[r²SCAN] Ga2In2B2AsSb5 (Pmm2): unit-cell parameter a = 4.133 angstrom, b-axis length = 12.43 angstrom, lattice parameter c = 6.020 angstrom, ρ_calc = 5.769 g/cm^3, nearest-neighbor distance averaged over all atoms = 2.425 angstrom, shortest Ga–neighbor distance in the first coordination shell = 2.437 angstrom
[PBEsol+DMFT] BaRhSi (P213): largest long-lived d-shell local moment in the paramagnetic state = 0.032 μ_B, maximum instantaneous local moment of a d shell = 1.061 μ_B, quasiparticle mass enhancement 1/Z = 1.035
[LDA] MnCu4Al5 (P4/mmm): cell volume per atom = 12.4 Å^3/atom
[PET-MAD-S 1.6 (machine-learned potential)] BaO₃Ru (P6₃mc, hexagonal), (101̄0) biaxial strain, ε = +1.5%: cell volume per atom = 15.0 Å^3/atom [lab value: unstrained BaO3Ru (R-3m): volume = 13.78 Å³/atom (diffraction)]
[PET-OMat-S (machine-learned potential)] Ni₇W₆ (R3̄m, rhombohedral), +1.5% biaxial strain parallel to (0001), zero out-of-plane strain: strain energy per atom = 10.37 meV atom⁻¹, ⟨σ∥⟩ (tension positive) = 8.256 GPa
[MACE-MPA-0 (machine-learned potential)] Cs₄IrS₄ (C2/m, monoclinic) (remark: not the ground state): compression modulus = 19 GPa
[HSE] As₂Ba₂CuLi (P6̄m2, hexagonal): computed energy gap = 1.09 eV
[MACE-MPA-0 (machine-learned potential)] Al₁₅Hf₅La₃O₃₇ (Cc, monoclinic) (remark: without LO-TO splitting): top zone-centre optical mode = 904 1/cm
[r²SCAN] C14H14N4O4 (P-1), +3% biaxial strain in the (100) plane (remark: doubtful): average electron effective mass = 5.79 m₀
[GGA-PBEsol] Cu₂O₃Sr (Pmmn, orthorhombic): cell volume per atom = 13.0 Å^3/atom
[MS1] CuPRu (F4̄3m, cubic), at the lattice parameters of RuPtP: computed energy gap = 0.00 eV
[HSE] In₂S₂Se (I4₁md, tetragonal): computed min. direct gap = 2.740 eV